Within PET-OMAD-S (machine-learned potential), AuBiS2 (space group P-6m2) is found to have an elastic constant C11 of 43.58 GPa, an elastic constant C12 of 42.04 GPa, an elastic constant C13 of 49.20 GPa, an elastic constant C33 of 212.4 GPa and an elastic constant C44 of -1.01 GPa. Within PBE, In2GeHfO7 (space group No. 8) (remark: doubtful) is found to have a hole mass (harmonic mean over directions) of 2.381 m_e. Within r2SCAN, ordered Ge0.3125Si0.6875 (space group No. 6) (-1% biaxial strain in the (001) plane) is found to have a lattice constant a of 6.672 Å, a lattice constant b of 3.858 Å, a lattice constant c of 12.95 Å, a density of 3.399 g/cm³, a mean distance to the nearest neighbour of 2.360 Å and a shortest distance from Ge to its first shell of neighbours of 2.360 Å. indium arsenide was studied in GFN1-xTB (tight binding), where its shear modulus (Hill average) equals 13.85 GPa, its Young's modulus (Hill average) equals 38.16 GPa, its elastic constant C11 equals 63.30 GPa, its elastic constant C12 equals 46.28 GPa, its elastic constant C44 equals 19.20 GPa and its Poisson's ratio (Hill average) equals 0.378. In experiments on it, the shear modulus is 29.5 GPa (isotropic average of measured elastic constants), the Young's modulus is 74 GPa, the C11 is 83.29 GPa (single crystal, 293 K), the C12 is 45.26 GPa (single crystal, 293 K), the C44 is 39.6 GPa and the Poisson's ratio is 0.3. Within MACE-MPA-0 (machine-learned potential), calcium zinc oxide (Ca2ZnO3) (space group No. 71) (remark: without LO-TO splitting) is found to have a highest zone-center phonon frequency of 448 cm⁻¹. Within LDA+U, strontium titanium tin oxide (Sr2TiSnO6) (space group No. 38) (on the lattice of Ba2TiSnO6) is found to have a mean electron effective mass of 0.34 electron masses. Within PBE0, R-phase bismuth ferrite (at 15 GPa) is found to have a calculated band gap of 3.77 eV. Within PBE, a nanosheet of Ge4SSeTe2 (remark: doubtful) is found to have an electron affinity of 3.85 eV. Within PET-MAD-S 1.6 (machine-learned potential), Ga4Al2P5As (space group Pmm2) is found to have a shear modulus (Hill average) of 47.08 GPa, a Young's modulus (Hill average) of 117.1 GPa, a Poisson's ratio (Hill average) of 0.244, a Vickers hardness (empirical estimate) of 7.108 GPa, a longitudinal speed of sound in a polycrystal of 6.083 km/s and a transverse speed of sound in a polycrystal of 3.541 km/s. B2 ZnAg was studied in r2SCAN, where its density of states within about 0.2 eV of the Fermi level equals 0.240 states/eV per atom and its mean Fermi velocity equals 14.56 10⁵ m/s. tungsten molybdenum carbide (WMoC) (space group No. 33) was studied in r2SCAN, where its lattice constant a equals 5.215 Å, its lattice constant b equals 6.081 Å, its lattice constant c equals 4.720 Å, its density equals 12.95 g/cm³ and its mean distance to the nearest neighbour equals 2.099 Å. GeBiSbSe4 (space group No. 119) (at 1.5 GPa) was studied in PBEsol, where its volume equals 25.6 Å³ per atom. Within PBEsol, SrAl2ZrO6 (space group I-42m) is found to have a formation energy of -3.09 eV per atom. Within PBEsol, tin tungsten oxide (SnWO5) (space group No. 26) (+2% uniaxial strain along [001]) is found to have a calculated smallest direct gap of 1.661 eV. arsenic pentafluoride (space group No. 194) was studied in r²SCAN+D3(BJ), where its density equals 3.417 g/cm³ and its mean distance to the nearest neighbour equals 1.698 Å. Within PBEsol, CoSi (space group Fm-3m) is found to have a density of states within about 0.2 eV of the Fermi level of 0.717 states/eV per atom, a mean Fermi velocity of 4.451 10⁵ m/s and an energy relative to the P213 structure of 761.0 meV/atom. Nb3TaAs2P2 (space group No. 25) was studied in PBE (remark: doubtful), where its density of states within about 0.2 eV of the Fermi level equals 0.119 states/eV per atom. Within PBEsol, Ni2SeO (space group No. 123) (at 7.5 GPa) (remark: doubtful) is found to have a largest spin moment on one atom of 0.000 μB. Hg3PtSe3Te (space group No. 123) was studied in r2SCAN, where its formation energy equals 0.00 eV per atom. SrRu2PbO6 (space group P4/mmm) (at 2 GPa) was studied in PBEsol, where its density of states within about 0.2 eV of the Fermi level equals 1.024 states/eV per atom. Within PET-OMat-S (machine-learned potential), ordered Sn0.2Si0.3Ge0.5 (space group No. 160) (-0.75% biaxial strain in the (11-20) plane) is found to have a volume of 24.7 Å³ per atom. Within PBEsol, Zn2CdS2Se (space group No. 156) is found to have a mean electron effective mass of 0.11 electron masses. Within SevenNet-l3i5 (machine-learned potential), PbAl2SnO6 (space group I-42m) is found to have a volume of 10.8 Å³ per atom. Within PBEsol, cadmium tin oxide (CdSn3O4) (space group No. 156) (on the lattice of CdZn3O4) is found to have a density of states within about 0.2 eV of the Fermi level of 0.294 states/eV per atom. Within PBEsol, α-cristobalite germanium dioxide is found to have a density of 3.893 g/cm³, a mean distance to the nearest neighbour of 1.754 Å, a lattice constant a of 4.983 Å, a lattice constant c of 7.190 Å and a mean distance from the Ge site to its 4 nearest neighbours of 1.756 Å. As measured, it has a = 4.99, c = 7.06 Å (α-cristobalite type). As measured, GeO2 (phase not stated) has a density of 4.228 g/cm³ (given as specific gravity). Within PBE, titanium cobalt nickel silicide (Ti4CoNi3Si4) (space group No. 6) (+2% biaxial strain in the (001) plane, other dimensions held) is found to have a density of states within about 0.4 eV of the Fermi level of 0.685 states/eV per atom, an energy relative to the unstrained cell of 11.79 meV/atom and a mean in-plane stress, positive in tension of 7.113 GPa. rubidium copper oxide (RbCuO) (space group No. 139) (started as I4/m) was studied in PBE (remark: doubtful: it includes the strain energy of another functional's geometry), where its formation energy equals -0.96 eV per atom. the Y-Sc-Nb compound Y2ScNb (space group No. 25) was studied in LDA, where its lattice constant a equals 3.211 Å, its lattice constant b equals 5.132 Å, its lattice constant c equals 5.755 Å, its density equals 5.527 g/cm³ and its mean distance to the nearest neighbour equals 3.152 Å. Within PBE, CaTe (space group F-43m) is found to have an energy relative to the rocksalt structure of 238.9 meV/atom. the Pt-Au compound PtAu (space group No. 187) was studied in MACE-MPA-0 (machine-learned potential), where its formation energy equals 0.06 eV per atom. antifluorite Mg2Sn (space group Fm-3m) (at 8 GPa) was studied in GW (G0W0@PBE), where its calculated band gap equals 0.33 eV. When Mg2Sn (antifluorite, Fm-3m) at ambient pressure is measured, the band gap is 0.36 eV (0 K). CdSbSnBr (space group No. 59) (+0.75% uniaxial strain along [010]) was studied in SevenNet-l3i5 (machine-learned potential), where its energy relative to the unstrained cell equals 0.133 meV/atom and its uniaxial stress, positive in tension equals 0.187 GPa.